Experimentally, Tl4PbTe3 (I4/mcm) has a band gap of 0.19 eV (tetragonal, single crystal, ellipsometry / UV-vis diffuse reflectance). HLE17 predicts that tetragonal thallium lead telluride Tl<sub>4</sub>PbTe<sub>3</sub> (space group I4/mcm, tetragonal) (structure from r2SCAN with the rVV10 vdW correction) has a calculated smallest valence-to-conduction band separation at the same k-point of 0.69 eV.